Calculated properties

| Formula | Space group | System | Functional | Computed band gap [eV] | experiment |
|---|---|---|---|---|---|
| wurtzite ZnTe | P63mc | - | evGW0@r2SCAN | 2.62 | ZnTe (P63mc): band gap 2.3 eV (nanostructure, micro-photoluminescence of single nanowires at room temperature) |
| magnesium lanthanum zirconium oxide MgLa$_2$ZrO$_6$ | C2/m | - | HSE | 5.75 | - |
| Zr4Zn3In | P4/mmm | - | DFT-LDA | 0.00 | - |
| Ti2TaGeSi5 | C2 | - | r2SCAN+SOC | 0.00 | - |
| aluminum indium niobium oxide AlInNb$_2$O$_8$ | P2 | - | HSE | 4.86 | - |
| Bi$_2$Sb$_4$O$_8$S | P$\bar{1}$ | - | HSE | 2.38 | - |
| Cs$_2$KNaOI$_2$ | Immm | (001) biaxial strain, ε = -2.4% | B3LYP+SOC | 3.24 | - |
| PtCuAsS$_2$ | Cmc2$_1$ | - | r²SCAN | 0.00 | - |